crystal	space group	system	theory	result	experiment
tetragonal double perovskite Ba2YTaO6	-	-	r2SCAN+rVV10	computed band gap Eg 4.10 eV	Ba2YTaO6 (Fm-3m): band gap 4.6 eV (powder, diffuse reflectance)
PdCu4	#87	ε_[001] = +0.75%, uniaxial	OFR2	volume per atom 12.1 Å³ per atom	unstrained PdCu4 (P42/m): volume 12.44 Å³/atom (diffraction)
Al2SbBi	#115	-	DFT (LDA)	computed band gap Eg 0.36 eV	-
TiHf2Nb3C3	#146	-	hybrid DFT (HSE06)	computed band gap Eg 0.00 eV	-